First-principles data

Formula & Symmetry & Case & observed & Method & Remark & Result \\
\hline
SrAg$_2$ & - & slab cut parallel to the (110) plane, about 8 Å thick & - & r²SCAN & - & theoretical band gap E$_g$ 0.00 eV \\
Ge2N2O & Cmc21 & (010) surface, 5.8 Å film & - & LDA & - & theoretical band gap E$_g$ 1.69 eV \\
ordered GeS$_{0.5}$Se$_{0.5}$ & Pmc2$_1$, orthorhombic & 2D sheet, 2 layers & - & GGA-PBEsol & - & directionally averaged hole effective mass (harmonic mean) 0.433 m_0 \\
AuInGa & F-43m & neutral Ga-on-In antisite, 24-atom cell & - & GGA-PBEsol & - & mean outward NN displacement Δr around the defect -0.104 angstrom; maximum atomic displacement in the host lattice 0.104 angstrom \\
K2Pb2Si2O7 & P-3 & N substituting for O (2-fold site), 1 in 14 & - & GGA-PBE & - & theoretical occupied-unoccupied gap 0.000 eV \\
TiCrP & P$\bar{6}$2m, hexagonal & Nb on the Cr site, 1 in 9 & - & WC & - & density of electronic states g(E) within roughly 0.4 eV on either side of the Fermi level 0.664 states/eV per atom \\
ZrMn$_2$ Laves phase & - & (10$\bar{1}$0) surface plane, 8.4 Å film & - & GGA-PBEsol & - & surface energy γ 2.62 J m-2 \\
TiO$_2$ & Pnma, orthorhombic & (001) surface plane, 9.0 Å film & TiO2 (rutile, P42/mnm): mean surface energy 2.2 J/m² (surface enthalpy) & Buckingham (force field) & - & surface energy γ 0.74 J m-2 \\
TiTaGe$_2$Si$_2$ & F222, orthorhombic & (110) surface plane, 8.5 Å film & - & LDA & doubtful: it includes the strain energy of another functional's geometry & surface energy γ 2.42 J m-2 \\
TiSnS$_4$ & - & slab cut parallel to the (110) plane, about 8 Å thick (on the ordered crystal's own axes), with Se for the outermost S & - & r²SCAN & - & CBM depth below vacuum 5.49 eV \\
Cd3TeO6 & P21/c & N substituting for O (site 2 of 3), 8.33% N & - & GGA-PBE & - & total magnetic moment per cell 1 μB; maximum atom-resolved spin moment 0.864 μB \\
cubic Mg$_2$Ge & - & In on the Ge site, 1 in 8 & - & r²SCAN & - & lattice parameter a 6.409 angstrom; average distance from the dopant site to its 8 nearest neighbors 2.814 angstrom; change in average atomic volume 2.654 % \\
ordered HgS$_{0.5}$Te$_{0.5}$ & P3m1, trigonal & (11$\bar{2}$0) surface plane, 8.8 Å film & - & LDA & - & CBM depth below vacuum 4.72 eV \\
CoNi3Si8 & Pmmm & neutral Ni interstitial, 24-atom cell & - & r²SCAN & - & density of electronic states g(E) within roughly 0.4 eV on either side of the Fermi level 0.188 states/eV per atom \\
W$_2$Mo$_2$S$_5$Se$_3$ & P3m1, trigonal & As on the Se site (site 2 of 3), 1 in 9 & - & GFN1-xTB (tight binding) & doubtful: it relaxed to a cell whose proportions differ from the given one's by over 8% & theoretical occupied-unoccupied gap 0.000 eV \\
matlockite (PbFCl) & P4/nmm, tetragonal & - & volume 20.32 Å³/atom (diffraction) & PET-MAD-S 1.6 (machine-learned potential) & - & average volume per atom 20.5 A^3/atom \\
Sn$_2$GeSeTe$_2$ & P3m1, trigonal & - & - & r²SCAN & - & directionally averaged hole effective mass (harmonic mean) 0.223 m_0 \\
As$_2$Se$_3$ & P2$_1$/c, monoclinic & 2D sheet, 2 layers & - & HSE & - & CBM depth below vacuum 3.77 eV \\
AgCuF$_4$ & P2$_1$/c, monoclinic & (001) surface plane, 11.4 Å film & - & GGA-PBE & - & CBM depth below vacuum 6.89 eV \\
Nb2CN & Pmm2 & neutral Nb vacancy (next to 4 C and 2 N), 32-atom cell & - & r²SCAN & - & density of electronic states g(E) within roughly 0.4 eV on either side of the Fermi level 0.435 states/eV per atom \\
Zn5S2Se2Te & R3m & (11-20) surface, 4.0 Å film & - & MACE-MPA-0 (machine-learned potential) & - & surface energy γ 0.20 J m-2 \\
fluorite-type Al$_2$Cu & - & (111) surface plane, 16.5 Å film & - & LDA & doubtful: it includes the strain energy of another functional's geometry & surface energy γ 1.43 J m-2 \\
TiPt2S2Se4 & Cm & sheet, 1 layer & - & PET-MAD-S 1.6+D3(BJ) (machine-learned potential) & - & cleaving energy 0.45 J m-2 \\
ordered In$_{0.5}$Ga$_{0.5}$Se & R3m, rhombohedral & 2D sheet, 2 layers & - & PET-OMat-S+D3(BJ) (machine-learned potential) & - & cleaving energy 0.31 J m-2 \\
WGeSi & Cmcm & (001) surface, 9.2 Å film & - & LDA & - & work function Φ 4.63 eV \\
RuPd$_2$NiSi$_8$ & Cm, monoclinic & - & - & GGA-PBEsol & - & D$_{calc}$ 5.597 g/cm³; average nearest-neighbor distance 2.385 angstrom; lattice parameter a 13.14 angstrom; cell parameter along the b axis 3.916 angstrom; unit-cell parameter c 6.969 angstrom; ∠(a, c) of the conventional cell 98.76 deg \\
C15 YIr2 & Fd-3m & neutral Y vacancy, 24-atom cell, Y-rich & - & MACE-MPA-0 (machine-learned potential) & - & defect formation enthalpy ΔH$_f$ 3.67 eV \\
Cs$_2$PtBr$_6$ & - & slab cut parallel to the (110) plane, about 8 Å thick, with I for the outermost Br & - & r2SCAN+rVV10 & - & theoretical band gap E$_g$ 1.04 eV \\
ordered Sn$_{0.25}$Si$_{0.75}$ & P$\bar{4}$m2, tetragonal & Ga on the Si site (next to 2 Si and 2 Sn), 1 in 24 & - & GGA-PBE & - & lattice parameter a 4.059 angstrom; unit-cell parameter c 5.823 angstrom; average distance from the dopant site to its 4 nearest neighbors 2.525 angstrom; change in average atomic volume 0.400 % \\
ordered GeTe$_{0.5}$Se$_{0.5}$ & Pmc2$_1$, orthorhombic & 2D sheet, 1 layer & - & rev-vdW-DF2 & - & theoretical band gap E$_g$ 0.82 eV \\
ordered Sc$_{0.6}$In$_{0.4}$N & C2/m, monoclinic & (100) surface plane, 4.6 Å film & - & LDA & doubtful: it includes the strain energy of another functional's geometry & surface energy γ 2.53 J m-2 \\
Fe4SeS3 & - & sheet & - & GGA-PBEsol & - & average nearest-neighbor distance 2.159 angstrom; height difference Δz between the highest and lowest atoms 2.597 angstrom; lattice parameter a 5.042 angstrom; average distance from S to its 4 nearest neighbors 2.142 angstrom; average distance from Se to its 4 nearest neighbors 2.284 angstrom \\